Calculated properties

With GFN1-xTB (tight binding), we obtain for B2NAs (space group P3m1, #156) a volume per atom of 11.7 Å³ per atom.

Calculations on InSb (space group Pa-3) with r2SCAN yield a volume per atom of 32.1 Å³ per atom. As measured, InSb (F-43m) has a volume of 33.85 Å³/atom (diffraction).

With PBE, we obtain for Sb2AlFeO6 (space group Pmm2, #25) (remark: not the ground state; doubtful) an electron band mass of 2.02 m₀.

Calculations on SnMgS2 (space group P4/nmm, #129) with LDA yield a reciprocal of the direction-averaged inverse hole effective mass of 1.089 m₀.

With CHGNet 0.3.0 (machine-learned potential), we obtain for SiGa (space group I-4m2, #119) a volume per atom of 17.2 Å³ per atom.

With HSE06@PBE, we obtain for BAs (space group P-6m2) a theoretical bandgap energy of 0.92 eV. As measured, BAs (cubic (zinc blende), F-43m) has a band gap of 1.82 eV (single crystal, 300 K, UV-visible absorption).

Calculations on SnGeTi4O12 (space group C2, #5) with PBEsol yield a volume per atom of 17.7 Å³ per atom.

Calculations on Na2HCl (space group R-3m, #166) with PBEsol yield a mass per unit volume of 1.870 g/cm3, a ⟨dNN⟩ of 2.589 Å, a unit-cell parameter a of 3.722 Å, a lattice constant c of 18.30 Å and an average nearest-neighbor distance at the 6-coordinate Na site of 2.639 Å.

With PBE+D3(BJ), we obtain for silicon disulfide (space group P4_2/nmc, #137) a volume per atom of 20.5 Å³ per atom. When SiS2 (I-42d) is measured, the volume is 21.34 Å³/atom (diffraction).

With PBEsol, we obtain for Li2SrNb2O7 (space group I4/mmm) a volume per atom of 11.7 Å³ per atom. Experiment gives Li2SrNb2O7 (I4/mmm) a volume of 11.76 Å³/atom (diffraction).

With PBE, we obtain for Au7InO4 (space group C2/m, #12) a θD^el of 88.23 K.

Calculations on Ti2MoHfO8 (space group P422, #89) with BLYP yield a theoretical bandgap energy of 0.00 eV.

Calculations on Ti2ZrHfO8 (space group Cmm2, #35) (+1% uniaxial strain along [100]) with MS2 yield a reciprocal of the direction-averaged inverse hole effective mass of 2.403 m₀.

With PBEsol, we obtain for CdLaLiAs2 (space group Pmmm, #47) (on the lattice of LiLaCdP2) a ⟨dNN⟩ of 2.671 Å and an average distance from the As site to its first coordination shell of 2.485 Å.

With PBE+D2, we obtain for TiZrN2I2 (space group Pmm2, #25) (-2.4% uniaxial strain along [100], other dimensions held) a theoretical bandgap energy of 0.31 eV.

Calculations on rock salt barium selenide (space group Fm-3m, #225) with PBE yield a volume per atom of 37.0 Å³ per atom. Experiment gives it a volume of 35.94 Å³/atom (diffraction).

With r2SCAN, we obtain for alpha-tin(II) sulfide (space group Pnma, #62) a theoretical minimum direct band gap of 1.327 eV. As measured, it has a smallest direct gap of 1.5 eV (orthorhombic alpha).

With PBEsol, we obtain for KBSe2 (space group Cm, #8) (at 5 GPa) a density of states N(E) averaged over approximately EF ± 0.2 eV of 0.349 states/eV per atom and an average electron speed at the Fermi level of 3.880 10⁵ m/s.

Calculations on AlGaP2 (space group R3m, #160) with r2SCAN yield a reciprocal of the direction-averaged inverse hole effective mass of 0.282 m₀, a Hill shear modulus of 55.22 GPa, an E_Hill of 137.5 GPa, an elastic constant C11 of 173.0 GPa and an elastic constant C12 of 53.24 GPa.

Calculations on Mn2NdSi2 (space group I4/mmm, #139) (+1.5% uniaxial strain along [110]) with PBEsol yield an avg. transverse strain εT of -0.311 %.

With PET-OMat-S (machine-learned potential), we obtain for Ga2AlSc2N5 (space group R3m, #160) a lowest zone-centre optic mode frequency (negative when imaginary) of 84.59 cm^-1.

Calculations on CdZnS2 (space group P3m1) (+2% uniaxial strain along [0001]) with PBEsol yield a unit-cell parameter a of 3.914 Å, a lattice constant c of 6.662 Å, a mass per unit volume of 4.546 g/cm3, a ⟨dNN⟩ of 2.383 Å, a minimum first-shell coordination distance d_min of Cd of 2.494 Å and a longest Cd–X distance (X = first-shell neighbor) of 2.531 Å.

Calculations on Ga3InN2As2 (space group Pm, #6) (at 12 GPa) with MS2 yield a volume per atom of 16.3 Å³ per atom.

Calculations on Pb2TiNbO6 (space group P4/mmm) (-4.5% uniaxial strain along [110]) with MACE-MPA-0 (machine-learned potential) yield a strain-induced change in total energy of 15.05 meV/atom and a σ (uniaxial, tension positive) of -8.224 GPa.

Calculations on CoRhLu (space group Imma, #74) (-1.5% biaxial strain in the (001) plane) with PBEsol yield a density of states N(E) averaged over approximately EF ± 0.2 eV of 1.013 states/eV per atom, a spin polarisation near the Fermi level of -20.09 %, a max. atomic spin moment ms of 0.637 μB, a strain-induced change in total energy of 4.911 meV/atom and a half-trace of the in-plane stress tensor (compression negative) of -3.649 GPa.

Calculations on Sr2CrVO6 (space group P4/mmm) (P4/mmm order with 33% unlike pairs) with PBE yield a density of states N(E) averaged over approximately EF ± 0.4 eV of 0.368 states/eV per atom, a spin polarisation near the Fermi level of 33.13 %, a max. atomic spin moment ms of 2.103 μB and an energy relative to the ordered Fm-3m structure of 15.43 meV/atom.

Calculations on silicon dioxide (space group P6_422, #181) (+0.8% biaxial strain in the (0001) plane) with non-SCC DFTB (tight binding) yield a strain-induced change in total energy of 0.714 meV/atom and a half-trace of the in-plane stress tensor (compression negative) of 1.102 GPa.

Calculations on a two-dimensional structure of gallium(II) selenide with MACE-MPA-0 (machine-learned potential) (remark: without LO-TO splitting) yield an ω_max(Γ) of 281 cm^-1.

Calculations on TiMoN2 (space group P-6) (-0.8% biaxial strain in the (0001) plane) with PBEsol yield a volume per atom of 10.2 Å³ per atom.

With SevenNet-l3i5 (machine-learned potential), we obtain for SnTiSr2O6 (space group Pmm2, #25) an E_form of -2.66 eV/atom.

With PBE+D3(BJ), we obtain for MoTaSe4 (space group Pmmn, #59) (+3% biaxial strain in the (010) plane) a strain-induced change in total energy of 21.14 meV/atom and a half-trace of the in-plane stress tensor (compression negative) of 5.416 GPa.

With rev-vdW-DF2, we obtain for Hg2SSe (space group Amm2) (on the lattice of Pb2SSe) an average electron speed at the Fermi level of 2.846 10⁵ m/s.